Q: What does DFT (LDA) give for the (010) surface of BiISe (#62) (8.4 Å film)?
A: The CBM depth below vacuum is 4.42 eV.
Measurements on BiISe (Pnma) find an electron affinity of 4.1 eV (film, UPS ionisation energy minus the measured optical gap).